First-principles data

BiAu2Br5 [I4/m] by DFT-HSE06 -> calculated VBM–CBM gap 0.6 eV
MnV2O7 [R-3m] by r2SCAN+U -> calculated VBM–CBM gap 2.0 eV
ordered CoI0.5Br1.5 [P2221] by DFT-r2SCAN -> calculated VBM–CBM gap 1.7 eV
orthorhombic perovskite CaCrO3 by DFT-PBE -> net magnetic moment μ 0.0 μ_B/atom
9R-BaRuO3 [R-3m] by DFT-PBE -> formation enthalpy -1.8 eV per atom
Li2CoBr2Cl2 [Cmmm] by r2SCAN+rVV10 -> maximum on-site magnetic moment 2.58 μB, saturation magnetization 0.00 T, E(lowest non-FM order) − E(FM) -6 meV per magnetic atom
TlLuO2 [R-3m] by r2SCAN+rVV10, harmonic -> lowest zone-centre optical mode frequency calculated with r2SCAN (negative if imaginary) 34 cm⁻¹, highest Γ-point phonon frequency without LO-TO splitting (r2SCAN) 548 cm⁻¹, ω_min at cell-doubling q-points (r2SCAN, negative if imaginary) 13 cm⁻¹, phonon ω_min (r2SCAN, negative if imaginary, else 0) 0 cm⁻¹, max. phonon freq. (r2SCAN) 626 cm⁻¹, r2SCAN phonon frequency averaged over all modes 240 cm⁻¹
PbSbO2Br [Cmcm] by DFT-HSE06 -> calculated minimum direct band gap 2.78 eV; vs experimental value: PbSbO2Br (alloy, I4/mmm): band gap = 2.67 eV (UV/Vis diffuse reflectance)
LaZnNS [P63mc] by DFT-HSE06 -> net magnetic moment μ 0.0 μ_B/atom
KAlSiS4 [I-4] by DFT-r2SCAN -> electronic contribution to the dielectric constant from r2SCAN 3.47
Li4NbS2Cl3 [P-6m2] by DFT-HSE06 -> calculated minimum direct band gap 1.67 eV
Ag2SrGeSe4 [I222] by DFT-r2SCAN -> ρ_calc 5.57 g/cm3, energy relative to competing phases -8 meV per atom, cohesive energy 3.49 eV per atom
TmLuS3 [R3] by DFT-r2SCAN (remark: 4f levels left out) -> calculated VBM–CBM gap 2.7 eV
Lu2Mn2Si2C [C2/m] by DFT-r2SCAN -> net magnetic moment μ 0.0 μ_B/atom
WBO4 [I41/amd] by r2SCANh -> maximum on-site magnetic moment 0.46 μB, saturation magnetization 0.00 T, E(lowest non-FM order) − E(FM) -68 meV per magnetic atom
Ag2AuSbS3 [Cc] by DFT-HSE06 -> calculated minimum direct band gap 2.26 eV
Rb2HgS2 [C2/m] by r2SCAN+rVV10 -> formation enthalpy -1.0 eV per atom
NaBaAg2Te4 [P4mm] by r2SCAN+rVV10 -> ρ_calc 6.35 g/cm3, energy relative to competing phases 3 meV per atom, cohesive energy 3.26 eV per atom, density of states at the Fermi level 0.30 per eV per atom
LiCoPdF6 [R3] by DFT-PBE -> formation enthalpy -1.8 eV per atom
CaMg3 [Pm-3m], treated as non-magnetic by DFT-PBE -> ρ_calc 1.73 g/cm3, cohesive energy 1.64 eV per atom, density of states at the Fermi level 0.64 per eV per atom
plumbous oxide [R3] by r2SCAN+rVV10 -> net magnetic moment μ 0.0 μ_B/atom
Y3PdAl5 [P-62m] by DFT-r2SCAN -> formation enthalpy -0.7 eV per atom
Rb2CrF4 [Cmce] by r2SCAN+U -> formation enthalpy -2.9 eV per atom
Bi3O2S2Cl [I4mm] by r2SCAN+rVV10 -> mean atomic volume 21 Å³ per atom